{"formula": "Ge2HfSi2Ti3", "sg": "Fmmm", "xc": "LDA", "remark": "doubtful: it includes the strain energy of another functional's geometry", "mixing enthalpy with respect to Pmmm Ti2SiGe and Pmmm Hf2SiGe [meV atom⁻¹]": 19.14}
{"formula": "tetragonal WSi2", "sg": "I4/mmm", "case": "Mo substituting for W, under -0.5% of biaxial strain in the (001) plane, 1 in 9", "xc": "PBEsol", "ΔE_sub [eV]": -0.49}
{"formula": "(010) LaO4Ta surface", "sg": "Cmc2_1", "case": "slab thickness = 15.0 Å", "xc": "PBE", "CBM depth below vacuum [eV]": 2.80}
{"formula": "(10-10) MoN2Ta surface", "sg": "P-3m1", "case": "slab thickness = 9.9 Å", "xc": "PBE", "WF [eV]": 4.28}
{"formula": "Al2O5Sn", "sg": "Cmcm", "xc": "LDA", "volume per atom [Å³ per atom]": 10.9}
{"formula": "WC-type NTa", "case": "N-site C (C_N), 1 of 18 replaced", "xc": "PBEsol", "remark": "doubtful", "mean density of states in a window of roughly ±0.4 eV centred on EF [states/eV per atom]": 0.144}
{"formula": "(110) cubic SZn surface", "case": "slab thickness = 3.8 Å", "measured": "electron affinity 3.8 eV ((110) face, photoemission ionisation energy minus band gap)", "xc": "PBE", "CBM depth below vacuum [eV]": 3.17}
{"formula": "(11-20) AlTa surface", "sg": "R-3m", "case": "slab thickness = 8.8 Å", "xc": "EAM (force field)", "surface energy per unit area [J/m²]": 1.61}